Computed values

Compound  Space group  experiment  Method  Result
hcp Ir  P63/mmc  Ir (Fm-3m): longitudinal speed of sound 5.32 km/s (polycrystal); Ir (cubic, Fm-3m): Debye temperature 420 K; Ir (fcc, Fm-3m): Poisson's ratio 0.262 (298 K, annealed), transverse speed of sound 3050 m/s, or 3.05 km/s  PET-OMAD-S (machine-learned potential)  C44 127.1 GPa; frequency of the highest optical mode at Γ in the computed cell 202.1 cm-1; ν_VRH 0.288; polycrystalline P-wave velocity 5.134 km s⁻¹; speed of sound (shear waves, polycrystal) 2.802 km s⁻¹; elastic Debye temperature θ_D 385.7 K
Ca2PbSe3  P-3m1  -  PET-OMAD-S (machine-learned potential)  C44 41.30 GPa; ν_VRH 0.240; polycrystalline P-wave velocity 4.023 km s⁻¹; speed of sound (shear waves, polycrystal) 2.352 km s⁻¹; elastic Debye temperature θ_D 260.5 K
CoNi4Al5  P4/mmm  -  EAM (force field)  C44 66.57 GPa; ν_VRH 0.391; polycrystalline P-wave velocity 5.130 km s⁻¹; speed of sound (shear waves, polycrystal) 2.173 km s⁻¹; elastic Debye temperature θ_D 308.9 K
Nb4Ir4Ga2BiSb  I-4  -  MACE-MPA-0 (machine-learned potential)  C44 67.82 GPa; ν_VRH 0.329; polycrystalline P-wave velocity 4.638 km s⁻¹; speed of sound (shear waves, polycrystal) 2.344 km s⁻¹; elastic Debye temperature θ_D 288.9 K